Simulation summary

| Crystal | Symmetry | Case | experimental value | Method | Remark | Result |
|---|---|---|---|---|---|---|
| Cd3Be2Se3Te2 | R3m | at 4 GPa | - | r2SCAN meta-GGA | - | DOS within ~0.2 eV of EF 0.169 states/eV per atom |
| intermetallic Mn3Sn | Pm-3n | - | Mn3Sn (P63/mmc): ordered moment = 2.54 μB (single crystal, for Mn, single-crystal neutron diffraction at 300 K) | r2SCAN+rVV10 | not the ground state | DOS within ~0.2 eV of EF 0.595 states/eV per atom; degree of spin polarisation around EF -65.55 %; largest local spin magnetic moment μ_spin 3.811 μB |
| intermetallic TiTaNiAl5 | P2 | - | - | DFT (PBEsol) | - | DOS within ~0.2 eV of EF 0.666 states/eV per atom |
| intermetallic Zr3Pd2NiAl3 | P-62m | uniaxial strain ε = -1% along [11-20] | - | r2SCAN meta-GGA | - | DOS within ~0.2 eV of EF 0.438 states/eV per atom; strain energy 0.874 meV per atom; applied uniaxial stress (σ > 0 for tension) -0.991 GPa |
| intermetallic Mn3Fe3Pt2Ni2 | P4mm | - | - | DFT (PBEsol) | - | DOS within ~0.2 eV of EF 0.803 states/eV per atom; degree of spin polarisation around EF -3.71 %; largest local spin magnetic moment μ_spin 3.519 μB |
| intermetallic Y3Ru2Au | P4/mmm | - | - | DFT-LDA | - | DOS within ~0.2 eV of EF 0.492 states/eV per atom |
| Al4NP2Sb | Pmm2 | - | - | DFT (PBEsol) | - | DOS within ~0.2 eV of EF 0.181 states/eV per atom |
| palladium silver arsenide Pd5Ag2As | I4/mmm | - | - | DFT (PBEsol) | - | DOS within ~0.2 eV of EF 0.499 states/eV per atom |
| Ga | Pm-3n | - | - | SCAN | doubtful: differences from other cells or methods may come from unequal k-meshes, smearings or other settings | DOS within ~0.2 eV of EF 0.353 states/eV per atom |
| intermetallic PuSn | Fm-3m | - | - | MS1 | not the ground state | DOS within ~0.2 eV of EF 4.284 states/eV per atom; mean Fermi speed 1.307 10⁵ m/s; degree of spin polarisation around EF 68.37 %; largest local spin magnetic moment μ_spin 5.117 μB |
| rhodium germanide Rh8Ge | I4/mmm | - | - | TM | - | DOS within ~0.2 eV of EF 1.490 states/eV per atom |
| CrRh6Au | P4/mmm | - | - | MS-PBEl | - | DOS within ~0.2 eV of EF 1.014 states/eV per atom; degree of spin polarisation around EF 20.21 %; largest local spin magnetic moment μ_spin 2.179 μB |
| CoPtNi2Si4 | Pm | +2% uniaxial strain along [100], other dimensions held | - | r2SCAN meta-GGA | - | DOS within ~0.2 eV of EF 0.263 states/eV per atom; applied uniaxial stress (σ > 0 for tension) 5.893 GPa |
| indium bismuth selenide In2BiSe | R-3m | - | - | HSEsol | doubtful | DOS within ~0.2 eV of EF 0.316 states/eV per atom |
| ordered Ba0.75Sr0.25Mg | P4/mmm | uniaxial strain ε = -1.5% along [001] | - | DFT (PBEsol) | - | DOS within ~0.2 eV of EF 0.831 states/eV per atom; applied uniaxial stress (σ > 0 for tension) -0.135 GPa |
| Cs3O4F | I4/mmm | with the lattice vectors of Rb3O4F | - | WC | - | DOS within ~0.2 eV of EF 1.105 states/eV per atom |